First-principles data

AlIn₃Sn₂S₂ (C2); HSE; average volume per atom 29 Å3/atom
beta-BaZrP₂O₈; LDA; enthalpy of formation -3.2 eV/atom
cubic boron arsenide (F-43m), uniaxial strain ∥ [110]: +1.6%; PET-OMat-S (machine-learned potential); average volume per atom 14 Å3/atom [expt.: unstrained BAs (F-43m): volume 13.63 Å³/atom (diffraction)]
vanadium monosulfide (Pnma); optB86b-vdW; average volume per atom 13 Å3/atom [expt.: volume 14.11 Å³/atom (diffraction)]
Ag₈In₃Sn (Imm2); GGA-PBEsol; bulk elastic modulus 93 GPa
Pd₇Tl (I4/mmm); GGA-PBEsol; minimum optical phonon frequency ω_min at the Γ point (imaginary modes negative) 85.08 1/cm
ZrGeO4 (I41/amd), +0.5% biaxial strain in the (001) plane; optB88-vdW; E(ε) − E(0) 0.620 meV per atom; average in-plane stress (tensile positive) 1.611 GPa
TaNi6Al (P4/mmm); MACE-MPA-0 (machine-learned potential); C44 140.1 GPa; Voigt-Reuss-Hill Poisson ratio ν_VRH 0.283; polycrystalline P-wave velocity 5.828 km/s; aggregate shear-wave velocity VS 3.208 km/s; Debye temperature from elastic constants 467.4 K
KCdP (P-6m2); r²SCAN; average volume per atom 28 Å3/atom
Ga₃AlP₂As₂ (Pmm2); r2SCANh; computed VBM–CBM gap 2.0 eV
HfZr₂Pt₃Zn₃ (Amm2); r²SCAN; average volume per atom 17 Å3/atom
Ga2Al4PNAs4 (Cm), +1.5% shear strain between [001] and [010]; PET-MAD-S 1.6 (machine-learned potential); E(ε) − E(0) 0.715 meV per atom; σ_shear 0.780 GPa
CdPb₄Te₅ (I4/mmm); rMS-RPBEl; enthalpy of formation -0.3 eV/atom
ZnCd₄SSe₄ (Imm2); Stillinger-Weber (force field); average volume per atom 26 Å3/atom
InBiSbTe (P-1); LDA (remark: doubtful: it includes the strain energy of another functional's geometry); enthalpy of formation -0.1 eV/atom
PbMg₄Se₅ (Imm2); LDA; enthalpy of formation -1.0 eV/atom
MgGe2Zn4O7 (R3m); r²SCAN; volumetric mass density 4.967 g/cc; avg. NN distance rNN 1.987 Å; unit-cell parameter a 3.239 Å; lattice constant c 59.95 Å; ⟨d⟩ from the Ge site to its 4 NNs 2.226 Å
W₃Mo (Pm-3n); GGA-PBEsol; bulk elastic modulus 309 GPa
CaB2GeO6 (R-3); LDA; computed direct gap Eg,dir 4.890 eV
Ca₂HfTaN₄ (P2/m); HSE; enthalpy of formation -1.5 eV/atom
In₄AlSbP₄ (Imm2); r2SCAN+D3(BJ); conduction-band effective mass 0.09 m₀
oxygen (Cmcm); HSE06+D3; volumetric mass density 2.151 g/cc; avg. NN distance rNN 1.207 Å; unit-cell parameter a 7.707 Å; unit cell dimension b 4.277 Å; lattice constant c 2.998 Å; d_avg (O site to first-shell neighbours) 1.207 Å [expt.: O2 (γ, Pm-3n): density 1.34 g/cm³ (crystallographic)]
WMoCuPt (Pmmm); LDA; average volume per atom 14 Å3/atom
Ga₂Al₄AsSb₅ (P3m1); LDA (VWN) (remark: doubtful: the gap is so narrow that the bands may be crossed or inverted); computed VBM–CBM gap 0.1 eV
RbNa₂BN₂ (I4/mmm); TASK (remark: doubtful); harmonic mean of the directional hole effective masses 3.227 m₀
CdHgZn2Se4 (Cm), -1% uniaxial strain along [100]; GGA-PBEsol; average volume per atom 25 Å3/atom
lutetium oxide (Pnma), at the lattice parameters of Y₂O₃; r²SCAN; average electronic part of the relative permittivity 4.443; mean long-wavelength refractive index 2.108 [expt.: unstrained Lu2O3 (Ia-3): electronic permittivity 4, refractive index 1.91 (ceramic)]
vanadium ditelluride (P-3m1), [1-100]–[0001] shear strain: +2.4%; HSE06+D3(BJ); N(E) within ~0.2 eV of EF 0.386 states/eV per atom; spin polarization around the Fermi energy 44.63 %; largest single-site spin moment (m_max) 1.829 μB; E(ε) − E(0) 1.085 meV per atom; σ_shear 0.588 GPa
selenium disulfide (P1); rVV10 (remark: doubtful: it relaxed to a cell whose proportions differ from the given one's by over 8%); average volume per atom 27 Å3/atom
GaAuBi2 (R3m); GGA-PBEsol; bulk elastic modulus 46 GPa
Mg₄Cd₂Te₃S₃ (P1); PET-OMAD-S+D3(BJ) (machine-learned potential) (remark: without LO-TO splitting); highest optical phonon frequency at Γ 364 1/cm
HgZn₂S₃ (C2); r2SCAN+D3(BJ) (remark: doubtful: it includes the strain energy of another functional's geometry); enthalpy of formation -0.7 eV/atom